| compound | symmetry | case | theory | result | experimental value |
|---|---|---|---|---|---|
| rhombohedral Eu₂SrP₂O₈ | R3̄m | - | hybrid DFT (HSE06) | highest spin moment of any atom 6.729 μB | - |
| LiCoF4 | P21/c | spins alternating (001) planes | DFT-PBEsol | highest spin moment of any atom 3.003 μB | LiCoF4 (P21/c): ordered moment 3.62 μB (for Co, at 2 K, by neutron diffraction, on a powder) |
| GdCrTeO6 | P-31c | - | PBE+U | highest spin moment of any atom 6.840 μB | - |
| tetragonal FeReO₅ | P4/n | - | DFT (r2SCAN) | highest spin moment of any atom 4.000 μB | - |
| CuF2 | - | sheet, +2.4% biaxial strain in its plane | HSEsol | highest spin moment of any atom 0.805 μB | - |
| rhombohedral CrFeO₃ | R3c | biaxially strained by -1% in the (0001) plane | LDA+U | highest spin moment of any atom 4.089 μB | - |
| La3Fe4Al7 | Immm | - | DFT-PBE | highest spin moment of any atom 0.000 μB | - |
| trigonal Ba₂MnSnO₆ | P3̄m1 | ε_[0001] = -0.5%, uniaxial | DFT-PBE | highest spin moment of any atom 2.757 μB; E_strained − E_unstrained 0.310 meV per atom; applied uniaxial stress (σ > 0 for tension) -1.030 GPa | - |
| CoFe2V2O8 | Cmce | - | PBE+U | highest spin moment of any atom 3.720 μB | - |
| orthorhombic K₂Ag₃FeO₄ | Ibam | - | PBE+U | highest spin moment of any atom 4.120 μB | - |
| orthorhombic V₂AgO₄ | Pmma | - | DFT (r2SCAN) | highest spin moment of any atom 1.740 μB | - |
| Ca2CoF6 | Cmce | - | PBE+U | highest spin moment of any atom 2.800 μB | - |
| rhombohedral NiBrI | R3m | biaxially strained by +3% in the (0001) plane | DFT-PBE | highest spin moment of any atom 1.265 μB | - |
| rutile nickel fluoride | - | - | PBE+U | highest spin moment of any atom 1.870 μB | ordered moment 2 μB (tetragonal, for Ni, 23 K) |
| monoclinic NaVO₂F₂ | P2₁/m | - | DFT (r2SCAN) | highest spin moment of any atom 0.000 μB | - |
| Heusler MnNi₂Si | - | - | DFT-PBEsol | highest spin moment of any atom 3.215 μB | - |
| orthorhombic CsMnTiF₇ | Cmcm | - | PBE+U | highest spin moment of any atom 4.680 μB | - |
| BaMn2Bi2 | I4/mmm | +2.4% biaxial strain in the (100) plane | DFT-PBEsol | highest spin moment of any atom 3.746 μB; E_strained − E_unstrained 6.863 meV per atom; mean in-plane stress (negative in compression) 1.760 GPa | unstrained BaMn2Bi2 (ThCr2Si2-type, I4/mmm): ordered moment 3.83 μB (single crystal, for Mn, 4 K, single-crystal neutron diffraction) |
| gadolinium aluminate perovskite | Pnma | - | PBE+U | highest spin moment of any atom 6.840 μB | ordered moment 6.1 μB (for Gd, below 0.83 of the Néel temperature, neutron diffraction) |
| Sc2MnNiO6 | P21/c | - | DFT (r2SCAN) | highest spin moment of any atom 2.950 μB | - |
| monoclinic Cr₃PdSi₆ | C2/m | - | DFT-PBE | highest spin moment of any atom 1.620 μB | - |
| rhombohedral Mn₂OSe | R3̄m | - | DFT (r2SCAN) | highest spin moment of any atom 4.241 μB | - |
| monoclinic SbMnSe₃ | C2/m | - | hybrid DFT (HSE06) | highest spin moment of any atom 3.691 μB | - |
| monoclinic HfTi₂VO₈ | Cm | - | DFT-PBE | highest spin moment of any atom 1.044 μB | - |